Calculated properties

HSE06 predicts that triclinic Cu2ZnGeTeS3 in #1 has a calculated band gap of 1.49 eV. r2SCAN predicts that thortveitite-type Ca2As2O7 in #12 has an electronic contribution to the dielectric constant from r2SCAN of 2.89. derived from HSE06, and from the study of self-trapping (r2SCAN+rVV10, with the carrier's self-interaction removed), with any spin-orbit correction predicts that orthorhombic V2Te2O9 in #43 has a calculated Eg (incl. any SOC shift) − STH level depth of 2.53 eV. r2SCAN predicts that triclinic CoTe7S7O29(SO3) in #1 has a formation energy per atom of -1.04 eV/atom. r2SCAN+rVV10 predicts that orthorhombic SrPb3S4 in #65 has a total magnetic moment per atom of 0.00 μ_B/atom. r2SCAN+rVV10 gives orthorhombic BiIn2S4 in #74 a D_calc of 5.25 g cm⁻³, an energy relative to the most stable decomposition products of 120 meV per atom, a cohesive energy per atom of 3.42 eV/atom and an electronic density of states at the Fermi level N(EF) of 0.25 per eV per atom. r2SCAN+rVV10 predicts that tetragonal Zr4NbTe4 in #87 has a D_calc of 7.29 g cm⁻³, an energy relative to the most stable decomposition products of 12 meV per atom, a cohesive energy per atom of 5.47 eV/atom and an electronic density of states at the Fermi level N(EF) of 0.45 per eV per atom. r2SCAN gives monoclinic Zr4Zn2S in #12 a D_calc of 6.45 g cm⁻³, an energy relative to the most stable decomposition products of 33 meV per atom, a cohesive energy per atom of 4.79 eV/atom and an electronic density of states at the Fermi level N(EF) of 0.87 per eV per atom. r2SCAN gives Ca11Fe2N10 in Cm a compression modulus of 59 GPa. r2SCAN+rVV10 predicts that cubic MgS in #216 has a V/N of 22.4 Å³ per atom. Measurements on MgS (Fm-3m) find a volume of 17.61 Å³/atom (diffraction). r2SCAN+rVV10 predicts that the (111) cubic pyrochlore Cd2Nb2O7 surface has a surface energy γ of 1.44 J m⁻². r2SCAN+rVV10 predicts that tetragonal Ga4GeSb2Se in #121 has a compression modulus of 58 GPa. PBEsol gives the (0001) surface of Ti4AlC3 in P63/mmc a surface energy γ of 2.09 J m⁻². r2SCAN gives rhombohedral Fe3SnSi in #166 a D_calc of 7.13 g cm⁻³, an energy relative to the most stable decomposition products of 121 meV per atom, a cohesive energy per atom of 4.44 eV/atom and an electronic density of states at the Fermi level N(EF) of 0.42 per eV per atom. the study of a defect (r2SCAN, against HSE06's band edges) gives Si-site In in tetragonal ordered BeGe0.5Si0.5N2 in #82 a ΔEf of the defect at midgap under optimal growth conditions for its formation of 2.97 eV. r2SCAN+rVV10 predicts that orthorhombic Sm3ThAs4 in #65 has a shear elastic modulus of 57 GPa and an elastic modulus of 140 GPa. r2SCAN+rVV10 predicts that tetragonal LaTa2Ge2 in #139 has a D_calc of 10.46 g cm⁻³, an energy relative to the most stable decomposition products of 26 meV per atom, a cohesive energy per atom of 6.41 eV/atom and an electronic density of states at the Fermi level N(EF) of 0.32 per eV per atom. RPBE predicts that the (001) orthorhombic SrNiIr surface in #74 has an E_ads of CO (RPBE) of -2.94 eV. r2SCAN predicts that the (131) surface of Zr5O2N4 in C2/m has a surface energy γ of 1.31 J m⁻². r2SCAN+rVV10 gives tetragonal ordered GaSb0.5P0.5 in #115 a compression modulus of 69 GPa. r2SCAN gives triclinic Ni16GeP5 in #2 a formation energy per atom of -0.44 eV/atom. HSE06 gives monoclinic CuInTeS in #9 a calculated smallest direct band-gap energy Eg,dir of 1.05 eV. r2SCAN predicts that tetragonal PuCo2B2 in #139 has a D_calc of 10.60 g cm⁻³, an energy relative to the most stable decomposition products of -24 meV per atom, a cohesive energy per atom of 5.42 eV/atom and an electronic density of states at the Fermi level N(EF) of 0.74 per eV per atom. r2SCAN predicts that the (110) tetragonal CaPd4Sb2 surface in #136 has a surface energy γ of 1.02 J m⁻².